Computed values

PrSiS3 (P2_1/c) was studied in r2SCAN+rVV10, where its shear modulus equals 28 GPa and its modulus of elasticity in tension equals 71 GPa.
Mg2ZnN2 (R-3m) was studied in r2SCAN, where its shear modulus equals 43 GPa and its modulus of elasticity in tension equals 113 GPa.
MgZnNi3O8 (R-3m) was studied in r2SCAN+U, where its calculated band gap equals 0.9 eV.
The (11-20) surface of LiHf2Ta3P6 (P63/mcm) was studied in r2SCAN, where its γ_surf equals 1.3 J m⁻².
Within r2SCAN, LaAuIn4 (Cmcm) is found to have an intermediate principal plasma energy normalized to the largest of 0.98, a solar absorptance of a flat surface of 32 %, a light transmittance τv of a layer of thickness 10 nm under daylight illumination of 19 %, a localized surface plasmon resonance quality factor −ε1/ε2 at 633 nm of 0.35, a reflectance R at λ = 633 nm of 64 % and a reflectance difference between polarizations at 633 nm of 8 points.
Within r2SCAN, the (30-32) surface of Ti4Sn5O18 (P321) is found to have a γ_surf of 1.3 J m⁻².
Ag2HgZn2 (I4/mmm) was studied in r2SCAN+rVV10, where its total magnetic moment per atom equals 0.0 μB per atom.
As measured, HfGeTe (P4/nmm) has a volume of 21.22 Å³/atom (diffraction). Within r2SCAN+D4, HfGeTe (P4/nmm) is found to have a cell volume per atom of 21 Å³ per atom.